DFT results

compound & symmetry & system & method & remark & result & measured \\
\hline
TiPd2Cd & P4/mmm & - & MACE-MPA-0 (machine-learned potential) & - & shear modulus (Hill average) 32.25 GPa; Young's modulus (Hill average) 87.71 GPa; elastic constant C11 123.6 GPa; elastic constant C12 100.9 GPa; elastic constant C13 92.44 GPa; elastic constant C33 122.1 GPa & - \\
Mg4PbP2Bi2 & P4/mmm & - & MACE-MPA-0 (machine-learned potential) & without LO-TO splitting & highest zone-center phonon frequency 359 cm⁻¹ & - \\
B33 CuZr & - & - & r2SCAN & - & volume 17 Å³ per atom & - \\
hexagonal alpha-Al2S3 & - & +2% biaxial strain in (0001), no Poisson relaxation & PBE & - & energy relative to the unstrained cell 3.606 meV/atom; mean in-plane stress, positive in tension 1.245 GPa & - \\
In2GaPSb2 & I-4m2, #119 & +2% axial strain along [001] at fixed cross-section & PBE0 & - & calculated band gap 0.9 eV & - \\
Ag9In2Bi & P2/m & - & r2SCAN & - & formation energy 0.0 eV per atom & - \\
PtSSe & - & 2D sheet, biaxial in-plane strain ε = +3% & BLYP & - & calculated smallest direct gap 1.496 eV & - \\
PbGe11 & P3m1, #156 & - & PBEsol & - & volume 24 Å³ per atom & - \\
Tl2CrF5 & Cmcm, #63 & - & PBE+U & - & calculated gap between filled and empty bands at the mesh's k-points, which can be wider than the band gap (0 if under 0.1 eV) 3.20 eV & - \\
ordered Mg0.5Zn0.5HfO3 & R3, #146 & +1% equibiaxial strain in (11-20) & r2SCAN & - & volume 11 Å³ per atom & - \\
Nb2O5 & Pbam, #55 & - & WC & doubtful: it includes the strain energy of another functional's geometry & energy relative to the I4/mmm structure -70.51 meV/atom & - \\
ordered Zn0.25Cd0.75O & P-43m, #215 & -1% equibiaxial strain in (001) & PBE & - & density 6.247 g/cm³; mean distance to the nearest neighbour 2.086 Å; shortest distance from O to its first shell of neighbours 2.009 Å; longest distance from O to its first shell of neighbours 2.215 Å; strain normal to the (001) plane 1.613 % & - \\
ordered Li2Ge0.5Si0.5Se3 & Cm, #8 & - & PBE & - & mean electron effective mass 0.68 electron masses & - \\
Ag & - & +3.6% strain applied along the [110] axis & LDA & - & volume 16 Å³ per atom & unstrained Ag (Fm-3m): volume = 17.05 Å³/atom (293 K, diffraction) \\
diamond (C) & - & - & WC & - & calculated smallest direct gap 5.532 eV & smallest direct gap = 7.0 eV (diamond, approximate, optical spectrum threshold) \\
PdNiB2 & Pmn2_1, #31 & constrained to the FeNiB2 lattice & PBE & - & density of states within about 0.2 eV of the Fermi level 0.332 states/eV per atom & - \\
TaNbN & P3m1, #156 & constrained to the TaNbC lattice & LDA (VWN) & - & density of states within about 0.2 eV of the Fermi level 0.442 states/eV per atom; mean Fermi velocity 5.814 10⁵ m/s & - \\
Mg2ZnO3 & Immm, #71 & -1% equibiaxial strain in (010) & PET-MAD-S 1.6 (machine-learned potential) & - & energy relative to the unstrained cell 1.829 meV/atom; mean in-plane stress, positive in tension -3.205 GPa & - \\
La2CoSnO6 & P4/mmm, #123 & - & PBEsol & doubtful & largest spin moment on one atom 0.563 μB & - \\
Ta4MoC5 & R-3m & +1.5% biaxial strain in the (10-10) plane & PBEsol & - & density of states within about 0.2 eV of the Fermi level 0.366 states/eV per atom; energy relative to the unstrained cell 9.577 meV/atom; mean in-plane stress, positive in tension 9.574 GPa & - \\
Mg2AuCd & Fm-3m, #225 & - & SCAN & - & formation energy -0.5 eV per atom & - \\
ordered In0.5Ga0.5TeH & Pmm2, #25 & - & PBE & - & density of states within about 0.2 eV of the Fermi level 0.269 states/eV per atom & - \\
TiPtSe2Te2 & P-3m1, #164 & - & rev-vdW-DF2 & - & density of states within about 0.2 eV of the Fermi level 0.591 states/eV per atom; spin polarisation near the Fermi level 43.13 %; largest spin moment on one atom 0.273 μB & - \\
TaMo & R-3m, #166 & - & PBEsol & - & formation energy -0.1 eV per atom & - \\